With PET-OMAD-S (machine-learned potential), we obtain for ordered YGa0.5Al0.5N2 (C2/m, monoclinic) (under uniaxial strain of -1% in the [010] direction) a cell volume per atom of 11 A^3/atom. Calculations on U2Ti (P6/mmm) with PET-MAD-S 1.6 (machine-learned potential) yield a cell volume per atom of 19 A^3/atom. Calculations on Pb2LiCuS2F2 (P-4m2, tetragonal) with SevenNet-0 (machine-learned potential) yield a bulk modulus B of 55 GPa. Calculations on La3NiO (Pm-3m, cubic) with GGA-PBEsol yield a cell volume per atom of 23 A^3/atom. Calculations on elemental nitrogen (P21, monoclinic) with HSE06+D3 yield a theoretical lowest direct bandgap of 9.547 eV. In experiments on N2 (Pa-3), the optical gap is 8.5 eV (film, 6 K, VUV absorption). Calculations on YPt2Ge2 (P4/nmm, tetragonal) with GGA-PBEsol yield a min. optical phonon freq. at Γ (imag. as negative) of 48.75 cm⁻¹. Calculations on lead sulphide (Cmcm, orthorhombic) (at 2 GPa) with r2SCAN+rVV10 yield a cell volume per atom of 25 A^3/atom. Experimentally, PbS (Fm-3m) at ambient pressure has a volume of 25.91 Å³/atom (150 K, diffraction). With GGA-PBEsol, we obtain for ordered Mg0.2Hg0.8S (P3m1, trigonal) (ordered P3m1 structure with 10% unlike-atom pairs) a relative energy vs. the P3m1 ordering with 20% heteroatomic pairs of -1.151 meV per atom. With HSE, we obtain for Cs2PdMgBr6 (I4/mmm, tetragonal) a ρ of 4.260 g/cm3, an average distance from each atom to its closest neighbor of 2.728 Å, a lattice constant a of 7.547 Å, a c-axis lattice parameter of 11.99 Å and an average distance from the Mg site to its 2 nearest neighbors of 2.461 Å. Calculations on Ba6Pd5O15 (R32, rhombohedral) with HSE12s (remark: doubtful: a missing or small moment may come from starting with too little spin, or none) yield a theoretical bandgap energy of 1.6 eV. Calculations on Sn2NbPbO6 (P4mm, tetragonal) with HSE yield a theoretical bandgap energy of 0.0 eV. With PET-OMat-S (machine-learned potential), we obtain for Y2IrCu3 (R-3m) a cell volume per atom of 17 A^3/atom. Calculations on Pd3RuTe6 (Cm, monoclinic) with DFT-LDA yield a density of states N(E) averaged over approximately EF ± 0.2 eV of 0.567 states/eV per atom. With r²SCAN, we obtain for MgZnSe2 (R3m) (+0.8% biaxial strain in the (10-10) plane) a directional harmonic mean hole mass ⟨1/mh*⟩⁻¹ of 0.430 m_e, an E_strained − E_unstrained of 0.931 meV per atom and an average in-plane stress (tensile positive) of 0.755 GPa. Calculations on Sc4AuAg2Cd (R-3m) with HSE yield a density of states N(E) averaged over approximately EF ± 0.2 eV of 0.539 states/eV per atom, a Voigt–Reuss–Hill shear modulus of 41.36 GPa, a Hill-averaged Young's modulus of 107.2 GPa, an elastic stiffness c11 of 153.1 GPa, an elastic stiffness c12 of 61.41 GPa and an elastic stiffness c13 of 46.77 GPa. With PET-MAD-S 1.6 (machine-learned potential), we obtain for K2SiAs2 (Ibam, orthorhombic) a Voigt–Reuss–Hill shear modulus of 12.77 GPa, a Hill-averaged Young's modulus of 32.43 GPa, a Hill-averaged Poisson ratio of 0.270, a longitudinal wave velocity of the polycrystalline aggregate of 3.759 km s⁻¹, a shear sound speed (polycrystalline) of 2.111 km s⁻¹ and an elastic-constant Debye temperature TD of 225.9 K. With PBEsol+DMFT, we obtain for FeCu2Ga (Fm-3m, cubic) (at 6 GPa) a largest lasting magnetic moment of any d shell in the paramagnetic regime of 2.170 Bohr magnetons and a maximum instantaneous local moment of a d shell of 2.468 Bohr magnetons. With MACE-MPA-0 (machine-learned potential), we obtain for CsMoBr6 (R-3m, rhombohedral) a Voigt–Reuss–Hill shear modulus of 2.06 GPa, a Hill-averaged Young's modulus of 5.72 GPa, an elastic stiffness c11 of 9.22 GPa, an elastic stiffness c12 of 7.38 GPa, an elastic stiffness c13 of 5.92 GPa and an elastic stiffness c33 of 21.58 GPa. With r2SCAN+D3(BJ)-ATM+SOC, we obtain for TaPtSi (Pnma, orthorhombic) (+0.75% biaxial strain parallel to (001)) a cell volume per atom of 15 A^3/atom. Calculations on ordered Hf0.5Zr0.25Ti0.25N (C2/m, monoclinic) (-3% biaxial strain parallel to (100)) with r²SCAN yield a longest Ti bond length in the first coordination shell of 2.214 Å and a relative change in the (100) interplanar spacing of 2.400 %. With r²SCAN, we obtain for barium tetragermanate (P321, trigonal) ((11-20)-plane biaxial strain: +1.6%, cell clamped out of plane) a min. optical phonon freq. at Γ (imag. as negative) of 46.50 cm⁻¹, a relative permittivity εr (electronic contribution, averaged over directions) of 3.224 and a n_avg (long-wavelength limit, mean over directions) of 1.796. In experiments on unstrained BaGe4O9 (P321), the refractive index is 1.783 (at 589 nm, along c, polarizing microscope). Calculations on Ni4Cu3Zn (I4/mmm) with GGA-PBEsol yield a cell volume per atom of 11 A^3/atom. Calculations on In2Se (P63/mmc) (at 4 GPa) with BEEF-vdW (remark: doubtful: it includes the strain energy of another functional's geometry) yield a relative enthalpy ΔH vs. the Pnnm polymorph of -55.95 meV per atom. With DFT-LDA, we obtain for ZrSiSe4 (I41/a) a density of states N(E) averaged over approximately EF ± 0.4 eV of 0.195 states/eV per atom. With r²SCAN, we obtain for Li4Co7O16 (P21, monoclinic) a cell volume per atom of 10 A^3/atom. Calculations on SnSeTe (P21/m, monoclinic) with SevenNet-l3i5 (machine-learned potential) (remark: doubtful: it includes the strain energy of another functional's geometry) yield a formation enthalpy of -0.2 eV/atom. Calculations on Pt2TeSe6 (P-31m) with optB88-vdW (remark: doubtful: it relaxed to a cell whose proportions differ from the given one's by over 8%) yield a formation enthalpy of -0.2 eV/atom. Calculations on AsTe (Fm-3m, cubic) (under uniaxial strain of -0.5% in the [001] direction) with PBEsol+SOC yield a cell volume per atom of 25 A^3/atom. With GGA-PBEsol, we obtain for BAl3N2P2 (P3m1) a density of states N(E) averaged over approximately EF ± 0.2 eV of 0.150 states/eV per atom. Calculations on NbTiMoS6 (P3m1, trigonal) with r2SCAN+D3(BJ) yield a formation enthalpy of -1.2 eV/atom. With HSE, we obtain for KFeSe2 (C2/c) (+1.5% biaxial strain in the (001) plane, other dimensions held) (remark: doubtful: the k-points may have missed a band edge, or a crossing of bands) a theoretical bandgap energy of 2.1 eV. Calculations on Mn5B2 (C2/c) (on the lattice of Mn5C2) with r²SCAN yield an average distance from each atom to its closest neighbor of 1.984 Å and an average distance from the B site to its 7 nearest neighbors of 2.022 Å.